DFT results

| Crystal | Space group | System | Functional | Remark | Result | expt. |
|---|---|---|---|---|---|---|
| Cs2Te3 | Immm | Se_Te (4-fold site), 1 of 21 replaced | r2SCAN meta-GGA | - | calculated largest gap near EF 0.918 eV; calculated HOMO-LUMO energy gap ΔEHL 0.918 eV | - |
| AgCNS | Pnnm | - | HSE06 hybrid DFT | - | calculated largest gap near EF 3.419 eV; calculated HOMO-LUMO energy gap ΔEHL 3.419 eV | AgCNS (C2/c): band gap 3.4 eV (powder, nanostructure, diffuse reflectance) |
| Ta3WS7Se | Cm | N_S (site 6 of 7), 1 of 21 replaced | HSE06 hybrid DFT | doubtful: it includes the strain energy of another functional's geometry | substitution energy 1.34 eV | - |
| LaSe2 | P2_1/c | (001) facet, 12.6 Å thick | DFT (PBEsol) | - | calculated smallest direct gap 0.942 eV | - |
| Zr4NiGa | I422 | - | DFT-LDA | doubtful: it includes the strain energy of another functional's geometry | formation energy from the elements -0.39 eV per atom | - |
| CuI2O6 | P21/m | neutral Cu vacancy, 36-atom cell, from the pure elements | HSE06+D3(BJ) | doubtful: it includes the strain energy of another functional's geometry | defect formation energy 5.30 eV | - |
| wolframite-type InVO4 | P2/c | P_O (2-fold site), 3.12% P doping | r2SCAN meta-GGA | doubtful: the cells may differ in a second way, such as a distortion that only some of them made, so their differences needn't come from the stated change | a 4.843 Å; unit-cell parameter b 5.824 Å; c 5.070 Å; relative change in volume per atom 7.168 % | - |
| LaCrP2O8 | P-3 | V_P^0, 36-atom host supercell, chemical potentials taken from the elemental phases | HSE06 hybrid DFT | doubtful: two programs disagree under PBEsol | defect formation energy 14.33 eV | - |